MgMnSeTe (Pmm2); DFT-LDA (remark: not the ground state); atomic volume: 27.9 Å³/atom
cubic LaAlO3 (Pm-3m), -2% biaxial strain in the (111) plane; PBE+D4; atomic volume: 10.5 Å³/atom; vs lab value: unstrained LaAlO3 (Pm-3m): volume = 11.08 Å³/atom (diffraction)
CrB-type HfAl (Cmcm); DFT (PBEsol); atomic volume: 18.5 Å³/atom
TaNbP2 (Pmm2), -1% uniaxial strain along [010]; DFT (PBEsol); atomic volume: 15.4 Å³/atom